formula	symmetry	case	method	remark	result	experiment
C₂HgN₂Se₂	P2₁/c, no. 14	-	HSE06+D3	-	theoretical smallest direct gap 3.412 eV	-
AgCu5P	P4/mmm	+2.4% biaxial strain in the (100) plane, other dimensions held	PBEsol	-	density of states within about 0.2 eV of the Fermi level 0.354 states/eV per atom; energy relative to the unstrained cell 13.04 meV/atom; mean in-plane stress, positive in tension 6.469 GPa	-
NbVRu₄Zn₂	P4/mmm, no. 123	-1% strain applied along the [110] axis	r2SCAN	-	volume 13.9 Å³/atom	-
La₂Pt₅Si₂	P4/mmm, no. 123	-	PBEsol	-	energy of formation -1.02 eV/atom	-
FeTlAl	I4mm, no. 107	-	PBEsol	-	density 9.804 g/cm³; mean distance to the nearest neighbour 2.560 Å; lattice constant a 3.165 Å; mean distance from the Tl site to its 10 nearest neighbours 2.953 Å	-
TaMn₂AlB₄	Pmmm, no. 47	-	MACE-MPA-0 (machine-learned potential)	-	energy of formation -0.53 eV/atom	-
NbV₄Rh₅	P4/mmm, no. 123	-	MACE-MPA-0 (machine-learned potential)	-	shear modulus (Hill average) 89.75 GPa; Young's modulus (Hill average) 236.8 GPa; elastic constant C11 376.4 GPa; elastic constant C12 93.35 GPa; elastic constant C13 165.6 GPa; elastic constant C33 368.2 GPa	-
Hf₂SnSSe₅	Cm, no. 8	-	r2SCAN+rVV10	-	theoretical band gap 0.30 eV	-
tungsten diselenide (WSe₂)	P-6m2, no. 187	pressurized to 2 GPa	GW (G0W0 from PBEsol)	-	theoretical band gap 1.59 eV	WSe2 (P-6m2): optical gap = 1.74 eV (film, 1 layer, 0 K, photoluminescence of the neutral exciton)
Hf₂VMoN₂	Amm2, no. 38	-	HSE06	-	density of states within about 0.2 eV of the Fermi level 0.436 states/eV per atom	-
Sc₂Si₄O₁₁	P-1, no. 2	-	r2SCAN+D3(BJ)	-	energy of formation -3.18 eV/atom	-
Co₂BiSbO₆	R-3, no. 148	-	r2SCAN	-	density 6.899 g/cm³; mean distance to the nearest neighbour 2.045 Å; lattice constant a 5.280 Å; lattice constant c 16.29 Å; mean distance from the Co site to its 3 nearest neighbours 2.037 Å	-
C₁₆H₁₀ZnN₄O₂	P-1, no. 2	pressurized to 2 GPa	r2SCAN	doubtful	mean electron mass 5.61 m_e	-
La3NbO7	Pnma	-	r2SCAN	-	lattice constant a 7.761 Å; lattice constant b 11.17 Å; lattice constant c 7.683 Å; density 6.198 g/cm³; mean distance to the nearest neighbour 2.156 Å; shortest distance from O to its first shell of neighbours 1.935 Å	a = 7.747, b = 11.149, c = 7.611 Å (diffraction, on the paper's own axes)
MgAu₂Ga	Fm-3m, no. 225	-	PBEsol	-	bulk modulus 103 GPa	-
HfMn₂P₂	I4/mmm, no. 139	-	BLYP	-	volume 13.7 Å³/atom	-